First-principles data

According to hybrid DFT (HSE06), RuPbCl6 (space group C2/m) has a calculated energy gap of 1.77 eV. At the hybrid DFT (HSE06) level, Gd4Hf3O12 (space group P-1) shows a calculated energy gap of 5.81 eV. At the DFT (r2SCAN) level, EuAs2O6 (space group P-31m) shows a calculated energy gap of 0.00 eV. According to hybrid DFT (HSE06), CsTiSe3 (space group P-1) has a calculated energy gap of 1.53 eV. At the hybrid DFT (HSE06) level, Li2CrUS4 (space group P2/m) shows a calculated energy gap of 1.06 eV. According to hybrid DFT (HSE06), CaTi2O9P2 (space group Pnma) has a calculated energy gap of 2.26 eV. According to hybrid DFT (HSE06), Sm2As4O9 (space group P-1) (remark: 4f levels left out) has a calculated energy gap of 4.47 eV. At the hybrid DFT (HSE06) level, PuCrNaO6 (space group P2_1/c) shows a calculated energy gap of 2.97 eV. At the hybrid DFT (HSE06) level, K2Li2PdO4 (space group C2/m) shows a calculated energy gap of 2.60 eV. According to DFT (r2SCAN), FrLa(SeO3)2 (space group C2/c) has a calculated energy gap of 4.51 eV. According to r2SCAN+rVV10, LiPaBr6 (space group C2) has a calculated energy gap of 2.12 eV. At the hybrid DFT (HSE06) level, LiBi3O4Br2 (space group Amm2) shows a calculated energy gap of 3.34 eV. At the hybrid DFT (HSE06) level, Zn2Au6Ca (space group P6/mmm) shows a calculated energy gap of 0.00 eV. According to r2SCAN+rVV10, VK4S4 (space group P4_2/nmc) has a calculated energy gap of 0.40 eV. According to hybrid DFT (HSE06), ordered RbYSe0.5S1.5 (space group P3m1) has a calculated energy gap of 2.89 eV. According to r2SCAN+rVV10, IrI3 (space group R-3) has a calculated energy gap of 1.51 eV. Experimentally, IrI3 (C2/m) has a band gap of 1.49 eV (powder, 295 K, diffuse reflectance).